First-principles data

Calculations on a substitutional Sn impurity at the P site (site 1 of 4) in Al<sub>7</sub>As<sub>3</sub>P<sub>4</sub> (R3m) (doped with 25% tin) with GGA-PBE (remark: doubtful) yield a total spin moment per cell of 0.306 μB and a maximum atom-resolved spin moment of 0.107 μB.

With HSE, we obtain for Zn2GaAl3O8 (R-3m) a computed maximum bandgap in the neighbourhood of the Fermi energy of 5.510 eV and a computed HOMO-LUMO energy gap ΔE<sub>HL</sub> of 5.510 eV.

Calculations on an atomically thin sheet of RhSTaTe<sub>3</sub> with RPBE yield a work function of 4.25 eV.

With SevenNet-0 (machine-learned potential), we obtain for MnP-type PdSi (Pnma) (remark: doubtful: it relaxed to a cell whose proportions differ from the given one's by over 8%) a volume of 14.8 Å^3/atom. Measurements on it find a volume of 14.51 Å³/atom (diffraction).

With LAK, we obtain for CoFe<sub>4</sub>Mn<sub>2</sub>Ni (P4mm) (remark: doubtful: it includes the strain energy of another functional's geometry) a formation energy referenced to the P4mm phases of MnFe<sub>2</sub>Co and MnFe<sub>2</sub>Ni of -11.72 meV/atom.

With r²SCAN, we obtain for a neutral Sc vacancy (site 2 of 2) in Sc3AlN4 (P4/mmm) (32-atom cell, from the pure elements) (remark: doubtful: it includes the strain energy of another functional's geometry) an E<sub>f</sub> of 9.64 eV.

Calculations on a baddeleyite-type NOTa(001) slab (5.1 Å slab) with GGA-PBEsol yield an ionization potential (IP) of 6.93 eV.

With r²SCAN+rVV10, we obtain for a substitutional Sn impurity at the Sb site in CsO<sub>6</sub>RbSb<sub>2</sub> (Fm-3m) (doped with 25% tin) an average DOS within approximately ±0.4 eV of the Fermi level of 0.312 states/eV per atom.

With PET-MAD-S 1.6+D3(BJ) (machine-learned potential), we obtain for a neutral S interstitial in W2SSe3 (P3m1) (24-atom cell, from the pure elements) an E<sub>f</sub> of 1.87 eV.

Calculations on a Ba<sub>2</sub>OS(11-20) slab (P3m1) (4.6 Å slab) with GGA-PBE yield a CBM depth below vacuum of 1.66 eV.

With GGA-PBE, we obtain for a substitutional P impurity at the S site in 2H-zinc(II) sulfide (doped with 12.5% phosphorus) a lattice parameter along the a axis of 3.832 Å, a lattice constant c of 6.360 Å, an average distance from the dopant site to its 4 nearest neighbors of 2.334 Å and a change in cell volume per atom of 0.203 %.

Calculations on an aluminum(110) slab (4.3 Å slab) with rSCAN (remark: doubtful) yield an average DOS within approximately ±0.2 eV of the Fermi level of 0.448 states/eV per atom.

With LAK, we obtain for a silver tetrathiophosphate(100) slab (Pmn2<sub>1</sub>) (3.8 Å slab) a CBM depth below vacuum of 3.40 eV.

With GGA-PBEsol, we obtain for cesium hexachlororhenate (Fm-3m) a maximum atom-resolved spin moment of 2.286 μB.

With revPBE, we obtain for ordered W<sub>0.5</sub>Mo<sub>0.5</sub>Si<sub>2</sub> (Cmmm) an average DOS within approximately ±0.4 eV of the Fermi level of 0.118 states/eV per atom.

Calculations on As substituting for Se (next to 1 Mg and 3 Zn) in MgZnSe2 (P3m1) (under -0.8% of biaxial strain in the (0001) plane, 1 in 18) with GGA-PBEsol yield an energy of substitution of 2.33 eV.

Calculations on PtSn<sub>3</sub>Te<sub>8</sub> (P-3m1) with GGA-PBEsol yield an average DOS within approximately ±0.4 eV of the Fermi level of 0.553 states/eV per atom.

With SevenNet-l3i5 (machine-learned potential), we obtain for Ge<sub>2</sub>LaO<sub>8</sub>Ta (I-4m2) an elastic stiffness coefficient c<sub>44</sub> of 47.64 GPa, a largest normal-mode wavenumber at the simulation cell's Brillouin-zone center of 839.9 1/cm, a VRH Poisson's ratio of 0.339, a longitudinal wave velocity of the polycrystalline aggregate of 6.158 km/s, a polycrystalline shear wave velocity of 3.038 km/s and an elastic-constant Debye temperature T<sub>D</sub> of 432.1 K.

With GGA-PBE, we obtain for Al<sub>4</sub>PdZn (I222) (biaxially strained by -1.2% in the (100) plane) a lattice parameter along the a axis of 4.961 Å, a b of 6.162 Å and a lattice constant c of 6.297 Å.

With GGA-PBEsol, we obtain for a substitutional Sn impurity at the As site (site 1 of 5) in Al<sub>4</sub>As<sub>5</sub>Ga<sub>2</sub>P (Cm) (on 1 of 15 sublattice sites) a lattice parameter along the a axis of 14.91 Å, a b of 3.966 Å, a lattice constant c of 9.588 Å, an average distance from the dopant site to its 4 nearest neighbors of 2.584 Å and a change in cell volume per atom of 1.436 %.

With GGA-PBEsol, we obtain for a neutral vacant Al site (site 4 of 4) in ordered In<sub>0.2</sub>Al<sub>0.8</sub>Sb (P1) (30-atom supercell, referenced to the pure elements) (remark: doubtful) an E<sub>f</sub> of 1.69 eV.

With GGA-PBE, we obtain for a neutral Te-on-Mg antisite in MgCdTe2 (R3m) (28-atom cell) an average outward displacement of the defect's nearest neighbors of 0.233 Å and a maximum host-atom displacement of 0.372 Å.

Calculations on a NiSn<sub>2</sub>Zn(11-20) slab (P-3m1) (6.2 Å slab) with GGA-PBEsol yield an average nearest-neighbor distance of 2.532 Å, a geometric slab thickness excluding atomic radii of 4.296 Å and a shortest interatomic distance of 2.489 Å.

With GGA-PBE, we obtain for NbW (Cmmm) a lattice parameter along the a axis of 3.239 Å, a b of 4.562 Å and a lattice constant c of 4.588 Å.

With revPBE+D3(BJ), we obtain for CaCd<sub>3</sub>Ge (P4/nmm) (remark: doubtful: it includes the strain energy of another functional's geometry) a ΔE<sub>f</sub> of -0.16 eV/atom.

With r²SCAN, we obtain for titania (P6<sub>2</sub>22) a lattice parameter along the a axis of 5.710 Å, a lattice constant c of 6.274 Å, a volumetric mass density of 2.245 g/cm³, an average nearest-neighbor distance of 1.808 Å and a shortest interatomic distance of 1.808 Å. When TiO2 (rutile, P42/mnm) is measured, the density is 4.26 g/cm³ (specific gravity).

With GGA-PBE, we obtain for a cubic boron arsenide(110) slab (16.9 Å slab) a computed energy gap of 0.43 eV. Measurements on BAs (cubic, F-43m) find a band gap of 2.1 eV (single crystal, (110) face, approximate, interior of cleaved surface, p-type, possible tip-induced band bending, scanning tunnelling spectroscopy).

With DFT-LDA, we obtain for a zinc-blende Si<sub>0.5</sub>Ge<sub>0.5</sub>(110) slab (F-43m) (3.9 Å layer with hydrogen surface passivation) an E<sub>surf</sub> with the bulk solid and H<sub>2</sub> molecules as reference states of 0.169 J/m^2.

With PET-OMat-S (machine-learned potential), we obtain for nickel titanium oxide (R3c) (remark: not the ground state) a volume of 10.4 Å^3/atom. Experimentally, NiTiO3 (R-3) has a volume of 10.08 Å³/atom (diffraction).

With PET-MAD-S 1.6 (machine-learned potential), we obtain for AlGa<sub>2</sub>Rh<sub>3</sub>Th<sub>3</sub> (Amm2) a volume of 20.4 Å^3/atom.

With revPBE+D3(BJ), we obtain for the neutral V_In defect (site 2 of 4) in triclinic In₄GaAlP₆ (P1) (relative to the pure elements, supercell of 36 atoms) (remark: doubtful: it includes the strain energy of another functional's geometry) an E<sub>f</sub> of 4.18 eV.

With r²SCAN+rVV10, we obtain for an atomically thin sheet of Ge<sub>2</sub>Sb<sub>2</sub>Se<sub>5</sub> (P-3m1) (1L nanosheet) an energy of cleavage of 0.30 J/m^2.